formula & space group & case & method & V/N [Å³/atom] & expt. \\
\hline
Ni2In3 & P-3m1 & +1.5% biaxial strain in the (11-20) plane & MACE-MPA-0 (machine-learned potential) & 19 & unstrained Ni2In3 (P-3m1): volume = 17.65 Å³/atom (diffraction) \\